compound & space group & system & experiment & method & remark & computed E$_{g}$^dir [eV] \\
\hline
wurtzite Si$_{0.5}$Ge$_{0.5}$ & No. 186 & - & - & hybrid DFT (HSE06) & - & 1.139 \\
NbCoSi & No. 216 & - & - & DFT (LDA) & - & 1.089 \\
Cs$_{2}$PdSe$_{2}$ & No. 71 & in the Cs$_{2}$PdS$_{2}$ lattice & - & hybrid DFT (HSE06) & - & 2.548 \\
Cs₂PtCl₂Br₂ & Pmm2 & -1% isotropic strain within the (001) plane & - & DFT-PBEsol & - & 1.869 \\
CaGaAlS$_{4}$ & No. 125 & in the SrGaAlS$_{4}$ lattice & - & hybrid DFT (HSE06) & - & 3.883 \\
RbScCdBr$_{6}$ & No. 149 & - & - & hybrid DFT (HSE06) & - & 4.293 \\
CsSnBr3 & I4/mcm & - & - & hybrid DFT (HSE06) & - & 1.157 \\
TiMo$_{2}$SiC$_{4}$ & No. 156 & - & - & hybrid DFT (HSE06) & doubtful & 0.585 \\
Na$_{2}$In$_{2}$TeSe$_{3}$ & No. 5 & - & - & B1WC & - & 2.263 \\
ZnAlBO$_{4}$ & No. 82 & ε$_{biax}$ = +0.8% in the (001) plane & - & hybrid DFT (HSE06) & - & 6.272 \\
alpha-CO & P213 & at 0.5 GPa & - & HSE06+D3 & - & 7.858 \\
K$_{2}$NaPO$_{4}$ & No. 82 & - & - & DFT-PBEsol & - & 4.269 \\
Cd2ZnSe3 & I-4m2 & at 6 GPa & Cd2ZnSe3 (alloy, P63mc) at ambient pressure: band gap = 1.99 eV (295 K, photoluminescence) & PBEsol+D3(BJ) & - & 0.762 \\
GaAlBAs$_{3}$ & No. 156 & ε$_{biax}$ = -3% in the (0001) plane & - & hybrid DFT (HSE06) & - & 1.299 \\
rock-salt CdS & - & ε$_{biax}$ = +1% in the (001) plane & unstrained CdS (P63mc): band gap = 2.42 eV & evGW@r²SCAN & - & 2.815 \\
CsYCdSe$_{3}$ & No. 63 & - & optical gap = 2.54 eV (for light along the 11.1 Å axis, at an unstated temperature, by optical absorption, on a single crystal) & vdW-DF3-opt2 & - & 2.002 \\
ordered CdS$_{0.5}$Se$_{0.5}$ & No. 141 & P = 2 GPa & - & hybrid DFT (HSE06) & - & 1.561 \\
LiCdAlTe3 & Cm & - & - & hybrid DFT (HSE06) & - & 2.181 \\
Be$_{2}$HgZnS$_{4}$ & No. 156 & - & - & hybrid DFT (HSE06) & - & 2.092 \\
YAgSe2 & P3m1 & - & - & DFT (r2SCAN) & - & 2.199 \\
WS$_{2}$ & No. 194 & in the WSe$_{2}$ lattice & unstrained WS2 (P63/mmc): smallest direct gap = 1.98 eV (300 K, A exciton transition energy, exciton binding not added) & evGW0@r²SCAN & - & 1.939 \\
HfZrTiS₆ (hafnium zirconium titanium sulfide) & Cm & -2.4% axial strain in the [010] direction & - & TASK & - & 0.920 \\
ZnWO4 & P2/c & +2% uniaxial strain along [010], other dimensions held & - & r²SCAN+SOC & - & 3.329 \\
Cd$_{2}$ZnO$_{3}$ & No. 9 & - & - & r²SCAN50 & - & 4.384 \\